First-principles data

Crystal & Space group & Theory & Result & experiment \\
\hline
CuAlP₂Se₆ & R3, #146 & r2SCAN+rVV10 & total magnetic moment per atom 0.00 μ_B/atom & - \\
TmBiO3 & R-3 & r²SCAN & formation enthalpy -2.55 eV per atom & - \\
Fe₃Ir₃Ga₂ & P4/nmm, #129 & r²SCAN & theoretical band gap Eg 0.00 eV & - \\
KSnP & P3m1, #156 & HSEsol & theoretical band gap Eg 1.50 eV & - \\
ScCoSi & Pnma, #62 & r²SCAN & shear modulus G 90 GPa & - \\
TaCoGa₈ & Pm3̄m, #221 & r²SCAN & ρ 7.12 g/cm³; E_compound − E_competing phases 42 meV/atom; cohesive energy Ec 3.66 eV per atom; DOS at EF 0.21 per eV per atom & - \\
PbBiO₂F & Pmn2₁, #31 & r²SCAN & total magnetic moment per atom 0.00 μ_B/atom & - \\
Rb₂KOsO₄ & I4/mmm, #139 & r²SCAN & theoretical smallest direct gap 0.41 eV & - \\
Rb₂MnS₆ & R3̄, #148 & r²SCAN & ρ 3.35 g/cm³; E_compound − E_competing phases 51 meV/atom; cohesive energy Ec 3.27 eV per atom & - \\
CeRhSi & Pnma, #62 & r²SCAN & cell volume per atom 18.5 Å3/atom & - \\
ordered Cs₁.₅Li₁.₅As & R3̄m, #166 & HSE & theoretical smallest direct gap 2.17 eV & - \\
wurtzite-derived BeSiN₂ & - & HSE & cell volume per atom 8.3 Å3/atom & volume = 8.36 Å³/atom (diffraction) \\